DFT results

FeGa2Se4 (I-42m) by PBEsol → lattice parameter along the a axis 5.416 Å, lattice constant c 11.11 Å, ρ 5.208 g/cm³, mean distance to the closest neighbouring atom 2.403 Å, average distance from Ga to its 4 nearest neighbors 2.434 Å
BaHf$_2$O$_6$Pb (No. 44), N at the O position (NO) (site 1 of 3), 1 in 18 by PBEsol → lattice parameter along the a axis 5.843 Å, unit-cell parameter b 8.342 Å, lattice constant c 5.901 Å, average distance from the dopant site to its 2 nearest neighbors 2.116 Å, relative change in volume per atom 0.705 %
MgHg2Zn2Te5 (Imm2) by HSE06 → lattice parameter along the a axis 4.499 Å, unit-cell parameter b 4.505 Å, lattice constant c 31.99 Å, ρ 6.116 g/cm³, mean distance to the closest neighbouring atom 2.747 Å, min. internuclear distance 2.684 Å
GaN$_2$Ti$_3$ (No. 194) by r2SCAN → lattice parameter along the a axis 2.999 Å, lattice constant c 18.11 Å
AgScSe$_2$ (No. 164), Hf at the Sc position (HfSc), 1 in 9 by r2SCAN → lattice parameter along the a axis 3.887 Å, lattice constant c 6.650 Å, average distance from the dopant site to its 6 nearest neighbors 2.699 Å, relative change in volume per atom -0.272 %
GeIr$_3$ (No. 140) by r2SCAN → lattice parameter along the a axis 5.283 Å, lattice constant c 8.183 Å
Au$_5$Cu$_2$Mn (No. 55) by r2SCAN → lattice parameter along the a axis 5.620 Å, unit-cell parameter b 11.26 Å, lattice constant c 4.003 Å
HfCuSi2 (P4/nmm) by r2SCAN → lattice parameter along the a axis 3.663 Å, lattice constant c 8.976 Å, ρ 8.224 g/cm³, mean distance to the closest neighbouring atom 2.523 Å, min. internuclear distance 2.388 Å; vs measured: a = 3.732, c = 8.99 Å (AsCuSiZr type, X-ray diffraction)
MgMoN$_2$ (No. 194), Sr at the Mo position (SrMo), 1 in 8 by PBEsol → lattice parameter along the a axis 2.971 Å, lattice constant c 10.48 Å, average distance from the dopant site to its 6 nearest neighbors 2.297 Å, relative change in volume per atom 4.800 %
Al$_2$BiP (No. 122), C at the P position (CP), 1 in 8 by r2SCAN → lattice parameter along the a axis 5.882 Å, lattice constant c 11.44 Å, average distance from the dopant site to its 4 nearest neighbors 1.997 Å, relative change in volume per atom -3.328 %
HfNb2TiO8 (Cmm2), Bi substituting for Ti, 1 in 4 by r2SCAN → lattice parameter along the a axis 6.782 Å, unit-cell parameter b 6.794 Å, lattice constant c 6.290 Å, average distance from the dopant site to its 6 nearest neighbors 2.292 Å, relative change in volume per atom 2.630 %
InN$_3$Ti$_4$ (No. 194), P at the N position (PN) (site 2 of 2), 16.7% P by r2SCAN → lattice parameter along the a axis 3.081 Å, lattice constant c 24.45 Å, average distance from the dopant site to its 6 nearest neighbors 2.393 Å, relative change in volume per atom 6.407 %
CsSe$_3$YZn (No. 63) by r2SCAN → lattice parameter along the a axis 4.156 Å, unit-cell parameter b 16.07 Å, lattice constant c 10.98 Å; vs measured: a = 4.141, b = 15.815, c = 10.928 Å (153 K, diffraction, on the paper's own axes)
Co$_2$Ni$_2$Pt, film with its surfaces parallel to the (110) planes, about 7 Å thick (on the ordered crystal's own axes) by PBEsol → lattice parameter along the a axis 3.645 Å, unit-cell parameter b 17.29 Å, mean distance to the closest neighbouring atom 2.387 Å, out-of-plane distance between the outermost atoms 5.709 Å
ordered Mg$_{0.4}$Cd$_{0.6}$S$_{0.8}$Se$_{0.2}$ (No. 160) by HSE06 → lattice parameter along the a axis 4.135 Å, lattice constant c 50.71 Å
Pd$_6$TaTe (No. 123), Fe at the Pd position (FePd) (next to 8 Pd and 4 Ta), 1 in 24 by r2SCAN → lattice parameter along the a axis 3.963 Å, lattice constant c 8.223 Å, average distance from the dopant site to its 12 nearest neighbors 2.727 Å, relative change in volume per atom -0.074 %
PdNiCu4 (P4/mmm) by r2SCAN → lattice parameter along the a axis 2.675 Å, lattice constant c 9.954 Å, ρ 9.778 g/cm³, mean distance to the closest neighbouring atom 2.487 Å, min. internuclear distance 2.444 Å
ordered Ga$_{1.5}$Al$_{0.5}$NAs (No. 156) by PBEsol → lattice parameter along the a axis 3.543 Å, lattice constant c 12.02 Å
P$_2$SrZn$_2$ (No. 139) by r2SCAN → lattice parameter along the a axis 3.924 Å, lattice constant c 13.00 Å
CrN$_3$NbW (No. 8) by PBEsol → lattice parameter along the a axis 5.016 Å, unit-cell parameter b 2.862 Å, lattice constant c 8.344 Å
AlCoS$_7$Y$_3$ (No. 173) by PBEsol → lattice parameter along the a axis 9.367 Å, lattice constant c 6.074 Å
alpha-potassium octahydridotriborate, Zn incorporated on the B sublattice (4-fold site), Zn doping level: 16.7% by PBEsol → lattice parameter along the a axis 4.811 Å, unit-cell parameter b 7.805 Å, lattice constant c 6.557 Å, average distance from the dopant site to its 2 nearest neighbors 1.623 Å, relative change in volume per atom 8.065 %
Al$_2$N$_3$Ti$_5$ (No. 166) by r2SCAN → lattice parameter along the a axis 2.978 Å, lattice constant c 48.19 Å
GaInS$_3$ (No. 169), Si at the Ga position (SiGa), 1 in 6 by r2SCAN → lattice parameter along the a axis 6.776 Å, lattice constant c 18.01 Å, average distance from the dopant site to its 4 nearest neighbors 2.138 Å, relative change in volume per atom -0.081 %